DFT results

In2AlPAs2 (space group Imm2), (010) surface, 18.7 Å film / SCAN / ionization potential: 5.15 eV
ScGa2AlN4 (space group P-42m), neutral Al-on-Sc antisite, 32-atom cell / PBEsol / mean outward shift of the defect site's first shell of neighbours: -0.142 Å / largest shift of a host atom: 0.142 Å
IrRuBr6 (space group #162), Ir_i^0, 24 atoms per supercell / r2SCAN+D3(BJ) (remark: doubtful) / density of states within about 0.4 eV of the Fermi level: 0.389 states/eV per atom
BiNaSe2 (space group #160), (11-20) slab, t_film = 9.8 Å / HSE06@PBE / electron affinity: 3.63 eV
W2GeSi3 (space group Aem2) / vdW-DF-cx / density of states within about 0.4 eV of the Fermi level: 0.139 states/eV per atom
magnesium (Mg) (space group #225), (311) slab, t_film = 6.8 Å / PBEsol / surface energy: 0.80 J/m² [experimental value: Mg (P63/mmc): mean surface energy 0.79 J/m²]
Al2Ga2N3P (space group #156), N_P^0, 32 atoms per supercell / PBE / density of states within about 0.4 eV of the Fermi level: 0.048 states/eV per atom
ScInO3 (space group #155), In_Sc^0, pure-element reservoirs, 40-atom supercell / PET-OMat-S (machine-learned potential) / defect formation energy: 4.86 eV
fcc cobalt, (001) slab, t_film = 8.8 Å / EAM (force field) / surface energy: 2.42 J/m² [experimental value: Co (Fm-3m): mean surface energy 1.95 J/m² (solid at melting point)]
ordered InP0.6As0.4 (space group #8), Sn_In (site 3 of 3), 1-in-15 replacement / r²SCAN / lattice constant a: 7.337 Å / lattice constant b: 21.19 Å / lattice constant c: 4.261 Å / mean distance from the doped site to its 4 nearest neighbours: 2.632 Å / change in volume per atom: 1.144 %
PbPdSr4 (space group #31), (100) slab, t_film = 10.7 Å / PBE / work function: 2.59 eV
Ruddlesden–Popper Zr2Ba3O7, Cl_O (site 3 of 3), 1-in-14 replacement / PBEsol (remark: doubtful: the cell isn't fully relaxed) / computed widest gap near the Fermi level: 3.211 eV / computed gap between filled and empty levels: 0.000 eV
NbMn, (010) film, about 11 Å thick ({110} on the underlying cubic axes) / RPBE (remark: doubtful) / work function: 4.24 eV
cubic barium stannate (space group #221) / LDA (remark: doubtful: the pseudopotential, basis or grid may have caused an error) / volume: 13.8 Å³ per atom [experimental value: volume 13.87 Å³/atom (diffraction)]
CoMnS2 (space group #166), (11-20) slab, t_film = 6.8 Å / PBEsol (remark: doubtful) / mean distance to the nearest neighbour: 2.197 Å / distance between the film's outermost nuclei: 5.854 Å / shortest distance between two atoms: 2.169 Å
PtAl (space group P4/mmm), (110) surface, 13.7 Å film / LDA / work function: 5.00 eV